DFT results

Task: estimate the r²SCAN result for Ag3AsSe3 in R3c (+0.75% biaxial strain in the (0001) plane).
Answer: volume per atom 24.0 A^3/atom
When unstrained Ag3AsSe3 (R3c) is measured, the volume is 23.06 Å³/atom (diffraction).

Q: What does SevenNet-0 (machine-learned potential) give for Mn7LiCu4 in Pmm2?
A: The volume per atom is 11.4 A^3/atom.

Q: What does PET-MAD-S 1.6 (machine-learned potential) give for RuIn2 in P4/mmm?
A: The volume per atom is 21.3 A^3/atom.

Q: What does PBEsol give for MgCd4S4Te in I-4m2?
A: The volume per atom is 26.0 A^3/atom.